First-principles data

Crystal	Space group	System	Functional	Result	expt.
chalcopyrite CuGaS2	I-42d	temperature: 300	Boltzmann equation in r²SCAN+rVV10	κl,avg (300 K, phonon BTE, r2SCAN) 12.51 W/(m K); smallest eigenvalue of the κL tensor at 300 K (r2SCAN-BTE) 12.04 W/(m K); max-to-min anisotropy ratio of the phonon thermal conductivity at 300 K from r²SCAN BTE calculations 1.12; mean relative phonon linewidth at 300 K (BTE, r2SCAN) 2.24 %; off-diagonal fraction κOD/κL at 300 K (BTE, r2SCAN) 1.33 %	thermal conductivity = 9.3 W/(m K) (295 K)
β-elemental tin	-	-	r²SCAN	rigidity modulus 25 GPa; Young's modulus (Y) 66 GPa	shear modulus = 18.4 GPa (tetragonal), Young's modulus = 55 GPa (298 K)
NbOF3	P212121	-	r²SCAN+D4	maximum phonon frequency ω_max at the Gamma point (no NAC) 989 1/cm; frequency ω of the phonon with the highest Raman intensity 724 1/cm; integrated intensity of the strongest Raman mode normalized to the total spectral area 37 %	-
tetradymite-type Sb2Te2Se	-	-	r²SCAN+rVV10	phononic thermal conductivity κph parallel to the crystallographic a axis at 300 K from the BTE at the r2SCAN level 2.54 W/(m K); κL along b at 300 K (r2SCAN, phonon BTE) 2.54 W/(m K); κL along c at 300 K (r2SCAN-BTE) 0.68 W/(m K); phonon mean free path at 50% cumulative lattice thermal conductivity at 300 K (BTE, r2SCAN) 21.2 nm; average lattice thermal conductivity κL at 300 K without isotope scattering (Boltzmann transport equation, r2SCAN) 1.93 W/(m K); fractional four-phonon contribution to the inverse lifetime of heat-carrying phonons at 300 K from Boltzmann transport theory at the r2SCAN level 9.6 %	-
In4Se3	Pnnm	-	r²SCAN, from the elastic constants	longitudinal sound velocity vl (polycrystalline average) 2.93 km s⁻¹; S-wave velocity VS of the polycrystalline aggregate 1.68 km s⁻¹; Debye characteristic temperature from elastic data 180 K	longitudinal speed of sound = 3.15 km/s (polycrystal, ultrasonic measurement), transverse speed of sound = 1.81 km/s (polycrystal, ultrasonic measurement), Debye temperature = 198 K (from elastic constants, ultrasonic pulse-echo)
2H-CdI2	P-3m1	-	r²SCAN+rVV10	net magnetization 0.00 μB per atom	-
YPdTl	No. 189	-	r²SCAN	rigidity modulus 29 GPa; Young's modulus (Y) 78 GPa	-
Ba3GaN3	No. 176	-	DD-RSH-CAM with spin-orbit coupling	computed band gap Eg 1.42 eV	-
tin monocarbide (SnC)	No. 225	-	r²SCAN+rVV10	net magnetization 0.00 μB per atom	-
NaIn2Ga	No. 123	(201) surface	r²SCAN+rVV10	vacuum work function 3.42 eV	-
YNi2Si2	No. 139	-	r²SCAN+rVV10	middle principal plasma frequency normalised by the highest 0.78; solar absorptance αs (flat surface) 42 %; luminous transmittance in daylight (10 nm film) 43 %; plasmonic FOM (−Re ε/Im ε) at 633 nm 0.13; reflectance at 633 nm 48 %; difference in reflectivity between polarization directions at a wavelength of 633 nm 10 points	-
RuSb2O6	No. 136	-	r²SCAN	bulk modulus 191 GPa	-
Cd2ZnTe3	No. 44	-	r²SCAN+rVV10	cell volume per atom 32.3 Å³ per atom	-
sinoite (disilicon dinitride oxide)	-	(110) surface	r²SCAN	ionization potential 6.92 eV	-
cubic Na3PSe4	I-43m	-	r²SCAN+rVV10	rigidity modulus 7 GPa; Young's modulus (Y) 20 GPa	-
Hf2AsTe2	No. 166	-	GGA-PBEsol	ΔEf -0.93 eV per atom	-